Calculated properties

Ga2AlP2Sb (space group P3m1) was studied in PBE, where its elastic stiffness c44 equals 34.72 GPa, its ν_H equals 0.247, its Vickers hardness predicted by an empirical model equals 5.903 GPa, its longitudinal sound velocity v_l (polycrystalline) equals 5.333 km/s, its v_t (polycrystal) equals 3.092 km/s and its θ_D from elastic constants equals 355.7 K.
Within r²SCAN, Ge5C7 (space group Cm) (under 4 GPa pressure) is found to have a d_max from C to its first coordination shell of 2.188 Å and a change in cell volume of -4.016 %.
Cd2ZnS2Se (space group Imm2) ((010) biaxial strain, ε_∥ = -2.4%, ε_⊥ = 0) was studied in PBEsol, where its E(ε) − E(0) equals 13.46 meV per atom and its average of the two in-plane principal stresses (tension taken as positive) equals -3.774 GPa.
Within r²SCAN, cobalt zirconium phosphide (CoZrP2) (space group P4/nmm) is found to have a bulk modulus of 169 GPa.
NbReGe2Si2 (space group Cm) (biaxially strained by +1% in the (001) plane) was studied in MACE-MPA-0 (machine-learned potential), where its volume equals 14.7 Å3/atom.
ordered NiGe0.125Si0.875 (space group Pm) (biaxially strained by +1.5% in the (100) plane) was studied in SevenNet-0 (machine-learned potential), where its E(ε) − E(0) equals 1.822 meV per atom and its average of the two in-plane principal stresses (tension taken as positive) equals 1.557 GPa.
potassium scandium titanium oxide (KScTi2O6) (space group Amm2) was studied in r²SCAN, where its electron band mass equals 3.52 m_e.
Ba2Ni2OS2F2 (space group I4/mmm) was studied in PBEsol, where its formation enthalpy equals -1.94 eV per atom.
Ge4SSe3 (space group Pm) was studied in HSE06, where its calculated band-gap energy equals 1.34 eV. Experiment gives GeS0.25Se0.75 (alloy, Pnma) a band gap of 1.27 eV (nanostructure, diffuse reflectance).
NiCu (space group Cmmm) was studied in WC, where its electronic DOS g(E_F) equals 0.793 states/eV per atom, its average v_F equals 3.456 10⁵ m/s and its energy relative to the CuPt-type phase equals 48.39 meV per atom.
Within PBEsol, anhydrite (calcium sulphate) (space group Cmcm) ((001) biaxial strain, ε_∥ = -2.4%, ε_⊥ = 0) (remark: without LO-TO splitting) is found to have a maximum zone-center phonon frequency (no LO-TO splitting) of 1126 cm^-1. Experiment gives unstrained CaSO4 (Cmcm) a highest zone-centre phonon of 1160 cm⁻¹ (Raman).
In3GaAl2N6 (space group P3m1) (+0.75% uniaxial strain along [1-100]) was studied in PBEsol, where its m_h* (harmonic average over directions) equals 0.514 m_e, its E(ε) − E(0) equals 0.428 meV per atom and its uniaxial normal stress (compression negative) equals 1.504 GPa.
LaLuAl2O6 (space group R32) (+3% biaxial strain in the (0001) plane) was studied in PET-OMAD-S (machine-learned potential), where its E(ε) − E(0) equals 25.60 meV per atom and its average of the two in-plane principal stresses (tension taken as positive) equals 11.87 GPa.
Within PET-OMAD-S (machine-learned potential), HfTi2CN2 (space group P3m1) is found to have a bulk modulus of 250 GPa.
Within rSCAN, NbMoSSe3 (space group P3m1) is found to have an electronic density of states near the Fermi level (within about 0.2 eV) of 0.465 states/eV per atom.
Al2SeS (space group P-6m2) was studied in r²SCAN+D4, where its m_h* (harmonic average over directions) equals 0.541 m_e.
Within PBE, a sheet of GeSb2Se2Te2 (remark: doubtful: it includes the strain energy of another functional's geometry) is found to have a formation enthalpy of -0.16 eV per atom.
lead germanide (PbGe7) (space group P3m1) was studied in PBEsol, where its density equals 5.967 g/cm³, its nearest-neighbor distance averaged over all atoms equals 2.491 Å, its a equals 4.107 Å, its lattice parameter c equals 13.63 Å and its mean distance between the lead site and the 4 closest atoms equals 2.657 Å.
magnesium zinc oxide (MgZn2O3) (space group Cmc2_1) was studied in HSE06@PBE, where its calculated minimum vertical band gap equals 3.452 eV. In experiments on MgZn2O3 (alloy, P63mc), the band gap is 3.99 eV (film, optical transmission).
BaSc2TiO6 (space group R32) was studied in PBE0, where its calculated band-gap energy equals 4.04 eV.
Ga4Al2N3P3 (space group P3m1) (under 3 GPa pressure) was studied in SevenNet-l3i5 (machine-learned potential), where its volume equals 15.3 Å3/atom.
Within MACE-MPA-0 (machine-learned potential), the Ti-Mo-Co-Al compound TiMoCo3Al3 (space group R-3m) is found to have a wavenumber of the lowest-lying optical phonon at the Brillouin zone centre (negative if imaginary) of -55.94 cm^-1.
Within MEAM (force field), L10 CoNi is found to have a volume of 11.0 Å3/atom.
hexagonal nickel(II) telluride (biaxially strained by +0.5% in the (0001) plane) was studied in MACE-MPA-0 (machine-learned potential), where its wavenumber of the lowest-lying optical phonon at the Brillouin zone centre (negative if imaginary) equals 79.56 cm^-1.
lithium sulphide (space group P6_3/mmc) was studied in PBEsol+U, where its bulk modulus equals 43 GPa. Experimentally, Li2S (Fm-3m) has a bulk modulus of 52 GPa.
Within PBE, a sheet of hafnium nitride chloride is found to have a nearest-neighbor distance averaged over all atoms of 2.330 Å, a z_max − z_min of the atomic positions of 6.228 Å, an a of 3.588 Å and a mean distance between the chlorine site and the 12 closest atoms of 3.248 Å.
PbZn2PSb (space group P4mm) (under 4 GPa pressure) was studied in LDA, where its volume equals 22.0 Å3/atom.
Within PET-OMat-S (machine-learned potential), Al7N2P3As2 (space group Imm2) (+2% uniaxial strain along [001]) is found to have a volume of 18.0 Å3/atom.
Within PET-OMat-S (machine-learned potential), PbVN2F2 (space group Pm) (remark: without LO-TO splitting) is found to have a maximum zone-center phonon frequency (no LO-TO splitting) of 822 cm^-1.
Within MACE-MPA-0 (machine-learned potential), titanium tantalum aluminum carbide (Ti3Ta3Al2C4) (space group P3m1) (remark: without LO-TO splitting) is found to have a maximum zone-center phonon frequency (no LO-TO splitting) of 650 cm^-1.
Within GFN1-xTB (tight binding), Al6P5As (space group Cm) is found to have a Hill-averaged shear modulus G_H of 24.88 GPa and a polycrystalline Young's modulus (Hill) of 64.71 GPa.
ordered Si0.5Sn0.5 (space group P-3m1) was studied in GFN1-xTB (tight binding), where its volume equals 26.4 Å3/atom.